DFT results

revPBE gives niobium subcarbide in P-3m1, trigonal ((0001) biaxial strain, ε∥ = -1%) a DOS near EF (about ±0.4 eV) of 0.479 states/eV per atom.
LDA predicts that HfSi4TiZr2 in Pm, monoclinic has a DOS near EF (about ±0.4 eV) of 0.348 states/eV per atom.
PBEsol gives the (001) CrB-type GeY surface (film thickness 11.9 Å) (remark: doubtful: it includes the strain energy of another functional's geometry) a surface energy per unit area of 1.2 J/m2.
RPBE predicts that the (001) NbSi6Ta2 surface in C222, orthorhombic (film thickness 6.6 Å) has a vacuum work function of 3.9 eV.
PBEsol predicts that a neutral germanium-on-silicon antisite defect (Ge_Si) (site 1 of 5) in Ge3Si5 in Cm, monoclinic (calculated in a cell of 32 atoms) has a calculated largest spacing between adjacent energy levels near the Fermi level of 0.444 eV and a calculated energy separation between the highest filled and lowest empty states of 0.444 eV.
PBE predicts that MnPbTiZn in Pmm2, orthorhombic (remark: doubtful) has a mean magnitude of the group velocity on the Fermi surface of 2.471 10⁵ m/s.
rVV10 predicts that gallium on the silicon site (Ga_Si) (site 2 of 4) in Ge2Si in Pm, monoclinic (1/8 substitution) (remark: doubtful: it includes the strain energy of another functional's geometry) has a ΔE_sub of 0.1 eV.
PBEsol gives the (100) surface of ScTaB2 in Pmn21 (6.3 Å film) a surface energy per unit area of 2.9 J/m2.
PBE predicts that a neutral oxygen interstitial (O_i) in K2NbO6Ta in Fm-3m, cubic (calculated in a cell of 30 atoms) has a M_tot per cell of 2 μB and a maximum local spin moment of 1.158 μB.
AM05 predicts that Sb substituting for Sn (site 1 of 3) in SiSn in P3m1 (1 in 12) has a ΔE_sub of 0.6 eV.
PET-OMat-S (machine-learned potential) gives bismuth on the selenium site (Bi_Se) (site 1 of 2) in Pb4SSe3 in R-3m, rhombohedral (1/12 substitution) a ΔE_sub of 2.1 eV.
SevenNet-l3i5 (machine-learned potential) gives CsKS3 in Cmc2_1, orthorhombic a formation energy per atom of -0.8 eV/atom.
PET-OMat-S (machine-learned potential) predicts that Cd substituting for Al in AlAsN2O in Cc (1 in 6) has a ΔE_sub of 5.5 eV.
MACE-MPA-0+D3(BJ) (machine-learned potential) predicts that a neutral nitrogen-site vacancy (V_N) (next to 2 Ga and 2 In) in AlGaInN3 in Imm2, orthorhombic (30-atom cell, chemical potentials of the pure elements) has a formation energy of 1.9 eV.
HSE06@PBE gives the (001) surface of SnS2 in Fd-3m (7.9 Å film) a VBM depth below vacuum of 6.7 eV. When SnS2 (2H polytype, hexagonal layered, P-3m1) is measured, the ionisation energy is 6.44 eV (single crystal, (001) face, 300 K, XPS valence band and secondary electron cut-off).
LDA predicts that Au substituting for Pt in PtNiAl2 in I4/mmm (1 in 8) has a DOS near EF (about ±0.4 eV) of 0.386 states/eV per atom.
PBEsol predicts that CsPt2Se3 in R-3m, rhombohedral has a volume of 28 A^3/atom.
HSE06 predicts that the (11-20) surface of Hg2SeTe in P3m1 (11.2 Å film) has a VBM depth below vacuum of 5.5 eV.
PBE predicts that the (010) AlAsIn2Sb2 surface in Imm2, orthorhombic (film thickness 13.3 Å) has an electron affinity of 3.9 eV.
r2SCAN predicts that mercury on the zinc site (Hg_Zn) (next to 4 S) in S4SeZn5 in I-4, tetragonal (1/15 substitution) has a calculated largest spacing between adjacent energy levels near the Fermi level of 2.066 eV and a calculated energy separation between the highest filled and lowest empty states of 2.066 eV.
PET-MAD-S 1.6 (machine-learned potential) predicts that Li4PH in I41/a has a volume of 15 A^3/atom.
PBE predicts that the (100) Co2NiSi6 surface in I4/mmm, tetragonal (film thickness 5.7 Å) has a DOS near EF (about ±0.2 eV) of 0.523 states/eV per atom.
PBEsol gives the (11-20) AlAs2Ga surface in P3m1, trigonal (film thickness 6.0 Å) a VBM depth below vacuum of 5.4 eV.
r2SCAN predicts that the (110) zinc-blende indium(III) antimonide surface in F-43m, cubic (film thickness 9.4 Å) (remark: doubtful: it includes the strain energy of another functional's geometry) has a surface energy per unit area of 0.4 J/m2.
LDA gives a 2D sheet of H2LiO2P in C2/m, monoclinic (2L) an electron affinity of 1.3 eV.
LDA gives cubic strontium difluoride a unit-cell edge length a of 5.676 Å. In experiments on it, a = 5.8 Å.
PBEsol gives Rb2Se4Te in C2/m, monoclinic an average distance from Rb to its 10 nearest neighbors of 3.581 Å.
r2SCAN gives the (100) O4SiSn surface in Pmn2_1, orthorhombic (film thickness 5.9 Å) a surface energy per unit area of 0.9 J/m2.
WC gives the (010) Mo3W surface in Cmmm, orthorhombic (film thickness 8.9 Å) a calculated band gap of 0.0 eV.
HSE06@PBE predicts that a neutral selenium-site vacancy (V_Se) (site 1 of 3) in Ga2In2SSe3 in P3m1, trigonal (biaxial ε∥ = +1%, (0001) plane in the ordered lattice's basis, cell size 32 atoms) has a calculated largest spacing between adjacent energy levels near the Fermi level of 0.850 eV and a calculated energy separation between the highest filled and lowest empty states of 0.850 eV.
LDA gives a neutral Al-on-As antisite (site 6 of 7) in Al8As7Sb in Pm (32-atom cell) (remark: doubtful) a M_tot per cell of 0.269 μB and a maximum local spin moment of 0.021 μB.
PBE gives a neutral nitrogen interstitial (N_i) in wurtzite aluminium nitride (calculated in a cell of 36 atoms) a maximum host-atom displacement Δr_max of 0.624 Å.